We ran DFT (r2SCAN) on tetragonal Mg₅PdSn (No. 123) and found that its mean atomic volume is 21.1 Å^3/atom.
We ran DFT-LDA on MgGa5 (R32) and found that its mean atomic volume is 17.8 Å^3/atom.
When hexagonal Mn₂Ge (No. 194) ((0001) biaxial strain, ε = -0.5%) is calculated with SevenNet-0 (machine-learned potential), the mean atomic volume is 12.7 Å^3/atom.
We ran DFT (PBEsol) on tetragonal Sr₂Pd (No. 140) and found that its mean atomic volume is 32.0 Å^3/atom.
We ran DFT (r2SCAN) on monoclinic OsRuFe₂P₈ (No. 12) (uniaxial [001] strain of -1%) and found that its mean atomic volume is 13.6 Å^3/atom.
When tetragonal NaLiCdTiO₄ (No. 82) ((001) biaxial strain, ε = -3%) is calculated with DFT (r2SCAN), the mean atomic volume is 13.2 Å^3/atom.
We ran BEEF-vdW on monoclinic Mo₃S₅Te (No. 8) and found that its mean atomic volume is 20.7 Å^3/atom.
When CaHgF4 (P4/mmm) is calculated with DFT (PBEsol), the mean atomic volume is 13.8 Å^3/atom.
We ran DFT (r2SCAN) on cubic AlB₃N₄ (No. 215) (uniaxial [110] strain of -0.5%) and found that its mean atomic volume is 7.0 Å^3/atom.
When C54 TiGe₂ is calculated with PET-OMAD-S (machine-learned potential), the mean atomic volume is 15.5 Å^3/atom. When it is measured, the volume is 15.97 Å³/atom (diffraction).
When cubic TiIrP (No. 216) (under an applied pressure of 2 GPa) is calculated with DFT (r2SCAN), the mean atomic volume is 15.9 Å^3/atom.
When rhombohedral SrZn₃ (No. 166) is calculated with PET-OMat-S (machine-learned potential), the mean atomic volume is 23.4 Å^3/atom.
When rhombohedral ordered Cd₀.₅Zn₀.₅Se₀.₅Te₀.₅ (No. 160) is calculated with DFT (PBEsol), the mean atomic volume is 28.1 Å^3/atom.
When double perovskite MgLa₂GeO₆ (uniaxial [112̄0] strain of +3%) is calculated with HSE12+SOC, the mean atomic volume is 11.8 Å^3/atom.
When rhombohedral AgGaTe₂ (No. 166) is calculated with DFT-LDA, the mean atomic volume is 23.0 Å^3/atom. Measurements on AgGaTe2 (I-42d) find a volume of 29.51 Å³/atom (diffraction).
When monoclinic SrAgO₂ (No. 12) (uniaxial [001] strain of -1.2%) is calculated with DFT (r2SCAN), the mean atomic volume is 15.3 Å^3/atom.
We ran rSCAN on tetragonal LiGaSe₂ (No. 115) and found that its mean atomic volume is 23.1 Å^3/atom. As measured, LiGaSe2 (Pna21) has a volume of 22.98 Å³/atom (diffraction).
When SrRh2B2N (I4/mmm) (at 5 GPa) is calculated with r2SCAN+SOC, the mean atomic volume is 12.2 Å^3/atom.
When tetragonal Zr₂N₂O (No. 139) ((001) biaxial strain, ε = +1.6%) is calculated with SevenNet-l3i5 (machine-learned potential), the mean atomic volume is 18.6 Å^3/atom.
When trigonal Cu₂In₂Sn (No. 164) is calculated with DFT (PBEsol), the mean atomic volume is 19.7 Å^3/atom.
We ran rVV10 on Hf2ZrS4Te2 (P3m1) (at 2 GPa) and found that its mean atomic volume is 24.3 Å^3/atom.
We ran DFT (r2SCAN) on Sc2Pd2Zn (Immm) and found that its mean atomic volume is 18.0 Å^3/atom.
We ran r2SCAN+SOC on orthorhombic Sc₃Ir₃Rh₃AlGa₂ (No. 44) and found that its mean atomic volume is 14.9 Å^3/atom.
We ran DFT (PBEsol) on orthorhombic Ga₂BN₂P (No. 44) and found that its mean atomic volume is 11.5 Å^3/atom.
When β-GaN (under an applied pressure of 4 GPa) is calculated with GFN1-xTB (tight binding), the mean atomic volume is 12.4 Å^3/atom. Experiment gives GaN (P63mc) at ambient pressure a volume of 11.52 Å³/atom (diffraction).
When W3Zn2CdMg6 (Fmmm) is calculated with PET-OMAD-S (machine-learned potential), the mean atomic volume is 16.9 Å^3/atom.
When tetragonal Cu₄Sn (No. 87) is calculated with optPBE-vdW, the mean atomic volume is 14.3 Å^3/atom.
When LaRh2Zn4 (I4/mmm) is calculated with MACE-MPA-0 (machine-learned potential), the mean atomic volume is 17.0 Å^3/atom.
We ran DFT (PBEsol) on tetragonal LaLuCu₂O₂Se₂ (No. 99) and found that its mean atomic volume is 16.4 Å^3/atom.
When rhombohedral ordered Zn₀.₂Cd₀.₈Se (No. 160) is calculated with DFT (PBEsol), the mean atomic volume is 26.9 Å^3/atom.
When cubic ZrCu₂Hg (No. 225) is calculated with HSE12, the mean atomic volume is 16.1 Å^3/atom.
We ran DFT (PBEsol) on triclinic Pb₂AuI₇ (No. 2) and found that its mean atomic volume is 37.9 Å^3/atom.